Calculated properties

Crystal  Space group  Method  Remark  Calculated band gap [eV]  lab value
tetragonal strontium hafnate  -  r2SCAN  -  4.7  SrHfO3 (cubic perovskite, Pm-3m): band gap 6.1 eV
MoSnN2S  P3m1, #156  r2SCAN  -  0.5  -
Cd2RaAs2  P63/mmc, #194  HSE06  -  0.3  -
Ta7Ti4C7F2  P3m1, #156  r2SCAN  -  0.0  -
TaThN3  Pnma, #62  r²SCAN+rVV10  -  0.9  -
LiGaSe2  I-42d  HSEsol  -  3.2  band gap 3.4 eV (powder, optical band gap)
BiCaCs  Pnma, #62  r2SCAN  -  1.6  -
aluminum phosphide (AlP)  Pbca, #61  r²SCANh  -  2.9  AlP (F-43m): band gap 2.45 eV (300 K, indirect)
BeMgBaF6  F-43m, #216  HSE06  -  9.9  -
InAuDy  P-62m, #189  PBE  4f levels left out  0.0  -
TaCsB2O6  Pmn21, #31  HSE06  -  5.0  -
cotunnite HfO2  Pnma  HSE06  -  5.0  HfO2 (monoclinic, P21/c): band gap 5.7 eV
LaSeS  P21/c, #14  HSE06  -  0.3  -
potassium orthovanadate (K3VO4)  I-43m, #217  r2SCAN  -  4.3  -
MgPb2F6  C2/c, #15  HSE06  -  6.0  -
Be2W2Si  I4/mmm, #139  r2SCAN  -  0.0  -